## rock-salt niobium carbide [Fm3̄m], at a pressure of 6 GPa
PBEsol results
elastic stiffness c44: 186.3 GPa
Poisson's ratio (Hill): 0.226
longitudinal sound velocity v_l (polycrystalline): 9.031 km s⁻¹
polycrystalline transverse sound velocity: 5.376 km s⁻¹
Debye temperature Θ_D from the average sound velocity: 801.5 K
experiment: NbC (Fm-3m) at ambient pressure: Debye temperature 790 K (calorimetric, T³ term of the low-temperature heat capacity); NbC (cubic, Fm-3m) at ambient pressure: Poisson's ratio 0.22 (293 K); NbC (rock salt, Fm-3m) at ambient pressure: C44 150 GPa (single crystal)

## molybdenum, at a pressure of 7.5 GPa
PBEsol results
elastic stiffness c44: 115.1 GPa
Poisson's ratio (Hill): 0.312
longitudinal sound velocity v_l (polycrystalline): 6.783 km s⁻¹
polycrystalline transverse sound velocity: 3.548 km s⁻¹
Debye temperature Θ_D from the average sound velocity: 480.2 K
experiment: Mo (Im-3m): Debye temperature 474 K (from the elastic constants, on a single crystal); Mo (Im-3m) at ambient pressure: longitudinal speed of sound 6213 m/s, or 6.213 km/s; Mo (bcc, Im-3m) at ambient pressure: Poisson's ratio 0.293, transverse speed of sound 3497 m/s, or 3.497 km/s (polycrystal); Mo (body-centered cubic, Im-3m) at ambient pressure: C44 109 GPa (quoted earlier experiment)

## hexagonal-diamond germanium
PBEsol results
elastic stiffness c44: 37.84 GPa
Poisson's ratio (Hill): 0.218
estimated Vickers hardness (empirical correlation): 6.893 GPa
longitudinal sound velocity v_l (polycrystalline): 4.896 km s⁻¹
polycrystalline transverse sound velocity: 2.939 km s⁻¹
Debye temperature Θ_D from the average sound velocity: 341.2 K
experiment: Ge (Fd-3m): Poisson's ratio 0.28, microindentation hardness 800 kgf/mm² (single crystal), longitudinal speed of sound 5.41 km/s; Ge (cubic, Fd-3m): transverse speed of sound 3.2 km/s; Ge (phase not stated): Debye temperature 374 K (low-temperature value)

## Al1 As2 Ga2 N1 [I4̄m2]
PET-OMAD-S+D3(BJ) (machine-learned potential) results
elastic stiffness c44: 55.76 GPa
Poisson's ratio (Hill): 0.305
estimated Vickers hardness (empirical correlation): 6.424 GPa
longitudinal sound velocity v_l (polycrystalline): 5.447 km s⁻¹
polycrystalline transverse sound velocity: 2.886 km s⁻¹
Debye temperature Θ_D from the average sound velocity: 367.2 K

## Ta2MoN3 [P-6m2]
PET-OMAD-S (machine-learned potential) results
elastic stiffness c44: 169.3 GPa
Poisson's ratio (Hill): 0.264
longitudinal sound velocity v_l (polycrystalline): 6.540 km s⁻¹
polycrystalline transverse sound velocity: 3.706 km s⁻¹
Debye temperature Θ_D from the average sound velocity: 562.3 K

## SrAg2Si2 [I4/mmm]
PET-OMAD-S (machine-learned potential) results
elastic stiffness c44: 55.32 GPa
Poisson's ratio (Hill): 0.260
longitudinal sound velocity v_l (polycrystalline): 4.733 km s⁻¹
polycrystalline transverse sound velocity: 2.696 km s⁻¹
Debye temperature Θ_D from the average sound velocity: 331.3 K

## InAl2N2As [I-4m2]
PET-OMat-S (machine-learned potential) results
elastic stiffness c44: 71.70 GPa
Poisson's ratio (Hill): 0.304
estimated Vickers hardness (empirical correlation): 7.500 GPa
longitudinal sound velocity v_l (polycrystalline): 6.119 km s⁻¹
polycrystalline transverse sound velocity: 3.249 km s⁻¹
Debye temperature Θ_D from the average sound velocity: 429.1 K

## L12 TaCo₃ [Pm3̄m]
PBEsol results
elastic stiffness c44: 189.2 GPa
Poisson's ratio (Hill): 0.269
longitudinal sound velocity v_l (polycrystalline): 6.061 km s⁻¹
polycrystalline transverse sound velocity: 3.409 km s⁻¹
Debye temperature Θ_D from the average sound velocity: 499.6 K

## silver
PBE results
elastic stiffness c44: 43.54 GPa
Poisson's ratio (Hill): 0.360
longitudinal sound velocity v_l (polycrystalline): 3.600 km s⁻¹
polycrystalline transverse sound velocity: 1.682 km s⁻¹
Debye temperature Θ_D from the average sound velocity: 215.9 K
experiment: C44 46.1 GPa (single crystal), Poisson's ratio 0.37 (fcc, 298 K), longitudinal speed of sound 3.65 km/s (isotropic), transverse speed of sound 1.6 km/s (0.99 fine), Debye temperature 220 K (fcc)

## zinc telluride, at a pressure of 1 GPa
PBEsol results
elastic stiffness c44: 32.70 GPa
Poisson's ratio (Hill): 0.312
longitudinal sound velocity v_l (polycrystalline): 3.901 km s⁻¹
polycrystalline transverse sound velocity: 2.037 km s⁻¹
Debye temperature Θ_D from the average sound velocity: 225.1 K
experiment: ZnTe (F-43m) at ambient pressure: Poisson's ratio 0.3 (isotropic average of measured elastic constants), longitudinal speed of sound 3.8 km/s (298 K); ZnTe (cubic, F-43m) at ambient pressure: C44 31.2 GPa; ZnTe (zinc blende, F-43m) at ambient pressure: Debye temperature 215 K (effective value from Lamb-Mössbauer factor, 67Zn Mössbauer recoil-free fraction)

## SiGe [R-3m]
PET-OMAD-S (machine-learned potential) results
elastic stiffness c44: 39.13 GPa
Poisson's ratio (Hill): 0.255
estimated Vickers hardness (empirical correlation): 6.739 GPa
longitudinal sound velocity v_l (polycrystalline): 5.876 km s⁻¹
polycrystalline transverse sound velocity: 3.369 km s⁻¹
Debye temperature Θ_D from the average sound velocity: 402.2 K

## Li1 Lu1 [Pm3̄m]
PBEsol results
elastic stiffness c44: 32.39 GPa
polarization-averaged intraband plasma energy: 3.770 eV
direction-averaged resistivity scaling figure of merit (ρ_0λ): 13.33 10⁻¹⁶ Ω m²
Poisson's ratio (Hill): 0.233
longitudinal sound velocity v_l (polycrystalline): 3.151 km s⁻¹
polycrystalline transverse sound velocity: 1.859 km s⁻¹

## gold
r2SCAN results
elastic stiffness c44: 26.10 GPa
polarization-averaged intraband plasma energy: 9.128 eV
direction-averaged resistivity scaling figure of merit (ρ_0λ): 8.539 10⁻¹⁶ Ω m²
Poisson's ratio (Hill): 0.443
longitudinal sound velocity v_l (polycrystalline): 3.095 km s⁻¹
polycrystalline transverse sound velocity: 0.991 km s⁻¹
experiment: C44 42 GPa (fcc, 298 K), plasma energy 8.6 eV (Drude model), Poisson's ratio 0.42, longitudinal speed of sound 3280 m/s, transverse speed of sound 1.2 km/s (approximate)

## Cd2ZnTe3 [I-4m2]
PET-OMAD-S (machine-learned potential) results
elastic stiffness c44: 23.20 GPa
Poisson's ratio (Hill): 0.327
longitudinal sound velocity v_l (polycrystalline): 3.345 km s⁻¹
polycrystalline transverse sound velocity: 1.696 km s⁻¹
Debye temperature Θ_D from the average sound velocity: 178.1 K

## Be1 Mg1 Te3 Zn1 [P3m1]
PET-OMAD-S (machine-learned potential) results
elastic stiffness c44: 15.76 GPa
Poisson's ratio (Hill): 0.309
longitudinal sound velocity v_l (polycrystalline): 3.861 km s⁻¹
polycrystalline transverse sound velocity: 2.030 km s⁻¹
Debye temperature Θ_D from the average sound velocity: 223.5 K

## Heusler ZrCu₂Al [Fm3̄m]
PBEsol results
elastic stiffness c44: 68.35 GPa
Poisson's ratio (Hill): 0.337
longitudinal sound velocity v_l (polycrystalline): 5.505 km s⁻¹
polycrystalline transverse sound velocity: 2.733 km s⁻¹
Debye temperature Θ_D from the average sound velocity: 372.5 K